Simulation summary

Formula; Symmetry; Case; Method; Theoretical electronic band gap [eV]; measured
orthorhombic tungsten monophosphide; -; +2% biaxial strain parallel to (010), zero out-of-plane strain; HSE06; 0.00; unstrained WP (Pnma): band gap 0 eV (a metal, no gap)
monoclinic ordered Sb2Se1.5Te1.5; Cm; -; HSE06+D3; 0.35; Sb2Se1.5Te1.5 (alloy): optical gap 0.09 eV (optical properties)
tetragonal ordered Sc0.5Al0.5N; I41/amd; +0.75% isotropic strain within the (001) plane; HSE06; 2.12; -
orthorhombic Sr3SeTe2; Immm; -; HSE06; 2.54; -
trigonal Ta2V3CN4; P3m1; -; HSE06; 0.00; -
monoclinic MoCu2; C2/c; -; HSE06; 0.00; -
trigonal BeZn2Te3; P3m1; -; HSEsol; 2.63; -
Hg2InAlI4; P1; +0.75% biaxial strain in the (001) plane; PBEsol; 1.59; -